First-principles data

| crystal | space group | system | functional | remark | net magnetic moment [μB/atom] | experimental value |
|---|---|---|---|---|---|---|
| RuBaAsO$_{6}$ | #149 | - | PBEsol+U | not the ground state | 0.31 | - |
| VO | #189 | - | r²SCAN | - | 0.51 | - |
| CdZn$_{2}$CoMg$_{2}$ | #12 | - | GGA-PBEsol | - | 0.06 | - |
| RhCo5 | P4/mmm | on the lattice of RhCu5 | AM05 | - | 1.53 | - |
| quaternary Heusler CoFeMnSi | - | - | BLYP | - | 1.00 | saturation moment per atom 0.925 μB (quaternary Heusler, Y-type (LiMgPdSn)) |
| Pt$_{2}$FeTi | #69 | - | HISS | - | 0.86 | - |
| MoVS3Se | P3m1 | - | PBEsol+SOC | - | 0.12 | - |
| PdFe$_{3}$B$_{2}$ | #42 | - | HISS | - | 1.40 | - |
| Pb$_{4}$GaZnCo$_{6}$ | #191 | - | PBEsol+SOC | doubtful | 0.31 | - |
| MoHfS$_{2}$Te$_{2}$ | #164 | - | rVV10+SOC | doubtful | 0.00 | - |
| Co$_{2}$MnGe | #225 | - | HSE | - | 1.38 | saturation moment per atom 1.232 μB |
| Ni$_{2}$Co | #139 | -1% biaxial strain in the (001) plane | DFT-LDA | - | 1.01 | - |
| spinel Ni$_{2}$GeO$_{4}$ | - | at 16 GPa | MS-B86bl | - | 0.57 | - |
| V$_{2}$WTaS$_{8}$ | #25 | +2.4% biaxial strain in the (010) plane, other dimensions held | r²SCAN | - | 0.21 | - |
| Cu$_{3}$CrSe$_{4}$ | #215 | - | r²SCAN | - | 0.13 | - |
| ordered MoS$_{0.5}$SeTe$_{0.5}$ | #156 | on the lattice of Hf2SSe2Te | DFT-LDA | - | 0.00 | - |